{"compound": "Al5NP3As", "space_group": "Imm2, No. 44", "method": "PET-OMat-S (machine-learned potential)", "bulk modulus [GPa]": 90}
{"compound": "PtPd2NiGe4", "space_group": "Pm, No. 6", "system": "-1.5% biaxial strain in the (001) plane", "method": "AM05", "density of states within about 0.2 eV of the Fermi level [states/eV per atom]": 0.318, "energy relative to the unstrained cell [meV/atom]": 4.372, "mean in-plane stress, positive in tension [GPa]": -2.999}
{"compound": "BiOBr", "system": "sheet", "method": "HSE06", "computed band gap [eV]": 3.4}
{"compound": "Na2InScO4", "space_group": "P-3m1", "method": "PBEsol", "lowest optical phonon at the zone centre (negative if imaginary) [cm⁻¹]": -121.0}
{"compound": "YGaAl2N4", "space_group": "P-42m, No. 111", "method": "SevenNet-0+D3(BJ) (machine-learned potential)", "elastic constant C44 [GPa]": 72.14}
{"compound": "B5P3As2", "space_group": "R3m, No. 160", "system": "+3% biaxial strain in the (0001) plane", "method": "PBEsol", "hole mass (harmonic mean over directions) [m_e]": 0.311, "energy relative to the unstrained cell [meV/atom]": 26.76, "mean in-plane stress, positive in tension [GPa]": 10.98}
{"compound": "Sb3TeSe2", "space_group": "P-3m1, No. 164", "system": "on the lattice of Bi3TeSe2", "method": "PBE+D3(BJ)", "mean distance to the nearest neighbour [Å]": 2.933, "mean distance from the Sb site to its 6 nearest neighbours [Å]": 3.084}
{"compound": "ordered InP0.125As0.875", "space_group": "I-42m, No. 121", "system": "at 0.5 GPa", "method": "PBEsol", "lattice constant a [Å]": 6.051, "lattice constant c [Å]": 24.17, "density [g/cm³]": 5.533, "mean distance to the nearest neighbour [Å]": 2.605, "shortest distance from P to its first shell of neighbours [Å]": 2.559, "longest distance from P to its first shell of neighbours [Å]": 2.559}
{"compound": "AlBNP", "space_group": "P3m1, No. 156", "method": "PBEsol", "lowest optical phonon at the zone centre (negative if imaginary) [cm⁻¹]": 178.1}
{"compound": "BaHfO2S", "space_group": "P4/mmm, No. 123", "method": "PBEsol", "volume [Å³ per atom]": 18}
{"compound": "MnO2", "space_group": "I41/amd", "method": "PBE+D3(BJ)", "remark": "not the ground state", "volume [Å³ per atom]": 10, "measured": "MnO2 (P42/mnm): volume = 9.25 Å³/atom (diffraction)"}
{"compound": "HfCu2Al", "space_group": "P4mm, No. 99", "method": "PET-OMat-S (machine-learned potential)", "bulk modulus [GPa]": 124}
{"compound": "YIn3Te4", "space_group": "I422, No. 97", "method": "r2SCAN+rVV10", "density of states within about 0.2 eV of the Fermi level [states/eV per atom]": 0.397}
{"compound": "HfN", "space_group": "P63/mmc", "system": "+3% biaxial strain in the (0001) plane, other dimensions held", "method": "PBEsol", "energy relative to the unstrained cell [meV/atom]": 41.99, "mean in-plane stress, positive in tension [GPa]": 18.80}
{"compound": "Ba2AsVO6", "space_group": "Amm2, No. 38", "method": "PBE", "remark": "doubtful: it includes the strain energy of another functional's geometry", "formation energy [eV per atom]": -2.4}
{"compound": "ordered PdNiGe0.5Si1.5", "space_group": "Pm, No. 6", "method": "r2SCAN", "formation energy [eV per atom]": -0.4}
{"compound": "TaMn2", "space_group": "P63/mmc", "method": "PBEsol", "density [g/cm³]": 12.70, "mean distance to the nearest neighbour [Å]": 2.476, "lattice constant a [Å]": 4.747, "lattice constant c [Å]": 7.793, "mean distance from the Ta site to its 16 nearest neighbours [Å]": 2.815, "measured": "a = 4.864, c = 7.943 Å (C14)"}
{"compound": "ZrGe", "space_group": "Fm-3m, No. 225", "method": "LDA", "lattice constant a [Å]": 5.362, "density [g/cm³]": 7.058, "mean distance to the nearest neighbour [Å]": 2.681}
{"compound": "Hf4CN2", "space_group": "Cmme", "method": "PBEsol", "volume [Å³ per atom]": 13}
{"compound": "WHfSi2O8", "space_group": "Imm2, No. 44", "system": "+1% biaxial strain in the (001) plane", "method": "HSE06@PBE", "computed band gap [eV]": 1.4}
{"compound": "β-H2CoO2", "system": "-1.5% biaxial strain in the (0001) plane", "method": "rev-vdW-DF2", "volume [Å³ per atom]": 8}
{"compound": "Al2ScTaO7", "space_group": "Cmmm, No. 65", "method": "PBE", "remark": "doubtful", "hole mass (harmonic mean over directions) [m_e]": 0.798}
{"compound": "SbInSe2Te", "space_group": "R3m", "method": "PET-OMAD-S+D3(BJ) (machine-learned potential)", "elastic constant C44 [GPa]": 19.03, "Poisson's ratio (Hill average)": 0.347}
{"compound": "BaFe2ZrO6", "space_group": "P4/mmm, No. 123", "method": "rSCAN", "formation energy [eV per atom]": -2.2}